Calculated properties

orthorhombic BaBiO$_2$Cl (space group Cmcm, #63) by HSE06+D3 -> calculated direct gap E$_g$^dir 4.45 eV, theoretical density 6.57 g cm⁻³, decomposition energy (negative if stable) -62 meV/atom [experimental value: band gap = 3.71 eV (powder, UV-vis diffuse reflectance)]
PdSeO4 (space group C2/c) by hybrid DFT (HSE06) -> calculated direct gap E$_g$^dir 3.50 eV, theoretical density 4.26 g cm⁻³, decomposition energy (negative if stable) 7 meV/atom
trigonal Lu$_3$Zn$_3$Ge$_2$SbO$_{14}$ (space group P321, #150) by hybrid DFT (HSE06) -> calculated direct gap E$_g$^dir 4.67 eV, calculated fundamental gap including spin–orbit effects 4.56 eV, theoretical density 7.00 g cm⁻³, decomposition energy (negative if stable) 75 meV/atom
tetragonal Tl$_5$Te$_2$Br (space group I4/mcm, #140) by hybrid DFT (HSE06) -> calculated direct gap E$_g$^dir 0.32 eV
monoclinic B$_4$O$_5$S (space group C2, #5) by DFT-PBE -> calculated direct gap E$_g$^dir 5.33 eV
GaGeTe (space group R-3m) by DFT-PBE -> calculated direct gap E$_g$^dir 0.30 eV
monoclinic Bi$_2$O(SO$_4$)$_2$ (space group C2, #5) by DFT-PBE -> calculated direct gap E$_g$^dir 3.73 eV
HgBrCl (space group Pnma) by hybrid DFT (HSE06) -> calculated direct gap E$_g$^dir 3.71 eV
NaMn2AsS (space group P3m1) by DFT (r2SCAN) -> calculated direct gap E$_g$^dir 0.94 eV
rhombohedral SnSb$_2$Te$_4$ (space group R$\bar{3}$m, #166) by DFT-PBE -> calculated direct gap E$_g$^dir 0.31 eV
tetragonal La$_6$Mn$_4$P$_4$O$_7$ (space group P$\bar{4}$m2, #115) by DFT (r2SCAN) -> calculated direct gap E$_g$^dir 1.00 eV
Rb2HgF4 (space group I4/mmm) by HSEsol -> calculated direct gap E$_g$^dir 5.22 eV, calculated fundamental gap including spin–orbit effects 3.42 eV, theoretical density 5.28 g cm⁻³, decomposition energy (negative if stable) 7 meV/atom